Calculated properties

[r2SCAN+rVV10] BaPb6Ti7O21 (P4mm): net magnetic moment = 0.0 μB per atom
[r2SCAN+U] Fe2CoGeO6 (R3): density = 5.63 g/cm³, energy above competing phases = 20 meV/atom
[HSE06 hybrid DFT] Na3Be2Ge3As (Cmcm): calculated band gap = 0.4 eV
[HSE06 hybrid DFT] wurtzite magnesium selenide (P6_3mc): calculated least direct gap = 3.69 eV [expt.: MgSe (zincblende, F-43m): band gap = 4.0 eV]
[r2SCAN meta-GGA] cubic silver(I) oxide: calculated least direct gap = 0.24 eV [expt.: band gap = 1.4 eV (direct, approximate)]
[r2SCAN meta-GGA] Ru3TaB (Pm-3m): shear modulus = 190.4 GPa, Young's modulus = 470 GPa
[r2SCAN0] BaBeF4 (I41/a): formation energy = -4.0 eV per atom
[DFT (PBEsol)] Bi3MgSm5 (P6_3/mcm) (remark: 4f moments left out): net magnetic moment = 0.0 μB per atom
[DFT (PBE)] Be4Ca2Ge3B6 (P4/mmm): density = 3.46 g/cm³, energy above competing phases = 102 meV/atom, cohesive energy = 4.68 eV/atom, states at Fermi level = 0.13 per eV per atom
[DD-r2SCANH with spin-orbit coupling] CsHSO4 (cesium bisulfate) (P1): calculated band gap = 10.2 eV
[r2SCAN meta-GGA] CuGdGe (P6_3/mmc): shear modulus = 59 GPa, Young's modulus = 147 GPa
[r2SCAN+U+rVV10] Ba2CrB2O6 (C2/m): largest atomic moment = 3.05 μB, magnetisation = 0.00 T, lead of parallel spins over the best other order = -3 meV per magnetic atom
[r2SCAN meta-GGA] LuNi4Al8 (I4/mmm): net magnetic moment = 0.0 μB per atom
[r2SCAN meta-GGA] LiMgNi4B3 (C222): density = 5.63 g/cm³, cohesive energy = 4.85 eV/atom, states at Fermi level = 0.228 per eV per atom
[DFT (PBEsol)] RhSr2NaO6 (P2_1/c): volume = 13 Å³ per atom
[r2SCAN meta-GGA] CuPtHf (P4/nmm): volume = 17 Å³ per atom
[DFT (PBE)] Ir4LuCeSi4 (P4/mmm): bulk modulus = 173 GPa
[HSE06 hybrid DFT] Be2KF5 (P321): calculated least direct gap = 9.70 eV
[r2SCAN+rVV10] Ac3LuTe6 (R-3c): density = 7.65 g/cm³, energy above competing phases = 75 meV/atom, cohesive energy = 4.89 eV/atom
[r2SCAN+rVV10] GeO2 (germania) (P2/m): volume = 11 Å³ per atom [expt.: GeO2 (P42/mnm): volume = 9.20 Å³/atom (diffraction)]
[r2SCAN+rVV10] Ta2KCsS6 (P3m1): volume = 26 Å³ per atom
[r2SCAN+rVV10] Al2AgTe3I (Cm): formation energy = -0.5 eV per atom
[r2SCANh] HfCs2S3 (C2/m): volume = 38 Å³ per atom
[r2SCAN+rVV10] KTaF6 (potassium hexafluorotantalate) (P2/c): formation energy = -3.5 eV per atom